DFT results

When Ge substituting for Al (next to 6 Ag and 4 Al) in YAg7Al5 (space group C2) (1 in 10) is calculated with r²SCAN, the lattice constant a is 10.67 Å, the lattice constant b is 9.160 Å, the lattice constant c is 5.370 Å, the mean distance from the doped site to its 10 nearest neighbours is 2.869 Å and the change in volume per atom is 0.420 %. When the (010) face of BaMo2F8 (space group #71) (12.5 Å film) is calculated with GGA-PBEsol (remark: not the ground state), the electron affinity is 3.92 eV. We ran GGA-PBEsol on the (001) surface of AgAs2 (space group P21/c) (7.7 Å film) (remark: doubtful) and found that its work function is 4.92 eV. We ran GGA-PBEsol on a neutral Ti-on-Ru antisite (Ti_Ru) (next to 4 Al, 1 Nb and 3 Ti) in Ti2NbRu6Al3 (space group #12) (24-atom cell) and found that its density of states within about 0.4 eV of the Fermi level is 0.522 states/eV per atom. When a neutral In vacancy defect (v_In) (site 3 of 3) in YSc2In3N6 (space group #25) (24-atom cell) is calculated with r²SCAN (remark: doubtful: the moment doesn't fit the electron count, so bands are partly filled on this k-mesh), the net spin moment of the cell is 2.844 μB and the largest spin moment on one atom is 0.381 μB. We ran vdW-DF3-opt2 on Y2BiO2 (space group #139) and found that its density of states within about 0.4 eV of the Fermi level is 0.129 states/eV per atom. When a neutral Hg vacancy defect (v_Hg) (site 1 of 2) in Hg3ZrSe2Cl6 (space group #14) (24-atom cell) is calculated with r2SCAN+D3(BJ), the net spin moment of the cell is 2 μB and the largest spin moment on one atom is 0.602 μB. We ran HSEsol on a neutral Y vacancy defect (v_Y) (next to 3 Ga, 12 Rh and 1 Y) in Y3Rh8Ga (space group #8) (36-atom cell) and found that its density of states within about 0.4 eV of the Fermi level is 0.590 states/eV per atom. When Pt incorporated on the Rh sublattice (Pt_Rh) in Zr3Rh2PdAl3 (space group #157) (1 in 6) is calculated with HSE06, the density of states within about 0.4 eV of the Fermi level is 0.333 states/eV per atom. We ran HISS on LaPd4Sn2 (space group I4/mcm) and found that its calculated band gap is 0.00 eV. When the (100) surface of UBC (space group Cmcm) (9.0 Å film) is calculated with r²SCAN, the mean distance to the nearest neighbour is 1.817 Å, the distance between the film's outermost nuclei is 6.980 Å and the shortest distance between two atoms is 1.577 Å. When a neutral O vacancy defect (v_O) (site 1 of 7) in LiCrP2O7 (space group #4) (44-atom cell, from the pure elements) is calculated with r²SCAN, the formation energy is 4.62 eV. When In5CPN3 (space group #8) is calculated with GGA-PBEsol (remark: doubtful: the cells may differ in a second way, such as a distortion that only some of them made, so their differences needn't come from the stated change), the density is 7.213 g/cm³. In experiments on CoNi (alloy, Fm-3m), the saturation moment per atom is 1.235 μB (magnetic induction). We ran GGA-PBEsol on L10 CoNi and found that its magnetic moment is 1.18 μB/atom. We ran r²SCAN on W substituting for Ti (next to 6 C) in Ti8In2C3N3 (space group P-3m1) (12.5% W) and found that its density of states within about 0.4 eV of the Fermi level is 0.390 states/eV per atom. We ran GGA-PBEsol on SrCaIr4In4 (space group #65) and found that its density of states within about 0.4 eV of the Fermi level is 0.501 states/eV per atom and its energy of mixing from SrIr2In2 and CaIr2In2 in the I4/mmm structure is 0.869 meV/atom. We ran GGA-PBEsol on Ni incorporated on the Pd sublattice (Ni_Pd) (site 3 of 3) in Pd5Zn6 (space group #12) (1 in 15) and found that its substitution energy is 0.80 eV. We ran MS-PBEl on TiTaWAl (space group #99) and found that its calculated band gap is 0.00 eV. When YHOSe (space group P21/m) is calculated with mBEEF (remark: doubtful: it includes the strain energy of another functional's geometry), the formation energy is -2.17 eV/atom. When SrCa8Sb6 (space group #148) is calculated with HSE06, the lattice constant a is 8.873 Å and the lattice constant c is 23.07 Å. We ran r²SCAN on a neutral Rb vacancy in Rb2SnSb2 (space group Ibam) (30-atom cell) and found that its net spin moment of the cell is 0.998 μB and its largest spin moment on one atom is 0.110 μB. We ran AM05 on Zr incorporated on the Ta sublattice (Zr_Ta) (next to 5 Al, 7 Cu, 3 Ta and 1 W) in Ta3WCu4Al4 (space group #8) (16.7% Zr) (remark: doubtful: the average over energy may be far from the value at the Fermi level itself, and can even change the other way) and found that its density of states within about 0.4 eV of the Fermi level is 0.532 states/eV per atom. We ran GGA-PBEsol on I incorporated on the Te sublattice (I_Te) (site 2 of 3) in Cd2Zn2SeTe3 (space group #156) (1 in 12) and found that its calculated widest gap near the Fermi level is 0.205 eV and its calculated gap between filled and empty levels is 0.000 eV. When a 2D slab of Sn2SSe3 (space group #8) (2 layers) is calculated with HSE06+D3 (remark: doubtful), the ionization potential is 6.51 eV.